Computed values

| Crystal | Space group | expt. | Theory | Remark | ΔHf [eV/atom] |
|---|---|---|---|---|---|
| intermetallic BaIn6Al2 | P4/mmm | - | MACE-MPA-0 (machine-learned potential) | doubtful: it relaxed to a cell whose proportions differ from the given one's by over 8% | -0.10 |
| intermetallic NiPt | P2/m | NiPt (P4/mmm): formation enthalpy -19 kJ/mol (298 K, calorimetry) | r2SCAN+rVV10 | doubtful: it includes the strain energy of another functional's geometry | -0.10 |